Simulation summary

Crystal & Space group & Case & Functional & Remark & Volume [Å³ per atom] & experiment \\
\hline
SrCaAu2Zn2 & P-3m1 & - & DFT-r2SCAN & - & 23.3 & - \\
trigonal Cd₂MgSe₂Te & No. 156 & - & PET-MAD-S 1.6 (machine-learned potential) & - & 30.3 & - \\
tetragonal La₂RuPd & No. 123 & - & PET-OMat-S (machine-learned potential) & - & 23.7 & - \\
tetragonal NbTi₂AlB & No. 123 & - & DFT-HSE06 & - & 15.5 & - \\
orthorhombic TaW₂Mo & No. 71 & - & EAM (force field) & - & 16.3 & - \\
Ta2Mo2CN & Pm & - & PET-OMAD-S (machine-learned potential) & - & 12.7 & - \\
rhombohedral Ga₃PO₇ & No. 160 & - & DFT-PBEsol & - & 11.1 & volume 10.98 Å³/atom (293 K, diffraction) \\
tetragonal NbNi₂Cu & No. 139 & - & DFT-HSE06 & - & 12.4 & - \\
monoclinic Ba₂Ga₄TeSe₇ & No. 6 & - & BEEF-vdW & - & 31.5 & - \\
AlBNP & Pmm2 & -3% biaxial strain in the (010) plane & CHGNet 0.3.0 (machine-learned potential) & doubtful: it relaxed to a cell whose proportions differ from the given one's by over 8% & 11.4 & - \\
TiRuO3 & R-3 & - & DFT-r2SCAN & - & 10.4 & - \\
tetragonal RbBrF & No. 139 & - & DFT-HSE06 & - & 27.6 & - \\
rhombohedral FrKF₂ & No. 166 & biaxial ε∥ = -1.2%, (0001) plane & PET-MAD-S 1.6 (machine-learned potential) & - & 24.3 & - \\
Cs2CdZrO4 & I-4 & - & DFT (LDA) & - & 20.5 & - \\
orthorhombic ordered GaP₀.₅Sb₀.₅ & No. 26 & - & PET-MAD-S 1.6 (machine-learned potential) & - & 24.2 & - \\
rhombohedral KAgF₂ & No. 166 & - & SevenNet-l3i5 (machine-learned potential) & - & 23.2 & - \\
orthorhombic BaSi2 & Pnma & +0.8% biaxial strain in the (010) plane & DFT-PBEsol & - & 28.0 & unstrained BaSi2 (Pnma): volume 29.03 Å³/atom (diffraction) \\
tetragonal PbGe₄SeTe₄ & No. 139 & - & PET-MAD-S 1.6 (machine-learned potential) & - & 27.5 & - \\
tetragonal CrPb₂ & No. 139 & - & DFT-r2SCAN & not the ground state & 26.4 & - \\
hexagonal SrPtP & No. 194 & - & TPSS & - & 22.1 & - \\
tetragonal LaAgMg₃In₂ & No. 115 & - & WC & - & 24.7 & - \\
orthorhombic ordered Sn₀.₅Si₀.₅O₂ & No. 65 & 5 GPa & rigid-ion Morse (force field) & - & 9.9 & - \\
La2Fe2AlSiC & Cm & - & r2SCAN+rVV10 & - & 18.1 & - \\
tetragonal In₄N₂PAs & No. 121 & - & DFT-r2SCAN & - & 20.8 & - \\
Ti2PdSi2 & Immm & - & MS1 & - & 14.9 & - \\
tetragonal BeCdGe₂As₄ & No. 82 & -1% axial strain in the [001] direction & DFT-PBEsol & - & 22.1 & - \\
rhombohedral GaN (gallium nitride) & No. 160 & 2.5 GPa & DFT-HSE06 & - & 11.2 & GaN (P63mc) at ambient pressure: volume 11.52 Å³/atom (diffraction) \\
BaAu2Sn2 & P21/m & - & DFT-r2SCAN & - & 26.3 & BaAu2Sn2 (P4/nmm): volume 25.76 Å³/atom (273 K, diffraction) \\
ZrHfS3Te & P3m1 & -0.5% biaxial strain in the (0001) plane & DFT (LDA) & - & 23.0 & - \\
WMoPt2 & Pmm2 & - & DFT-r2SCAN & - & 15.2 & - \\
orthorhombic ZrPdAl & No. 74 & - & DFT-HSE06 & - & 17.0 & - \\
monoclinic Pb₃S₂I₂ & No. 12 & - & HISS & - & 35.6 & - \\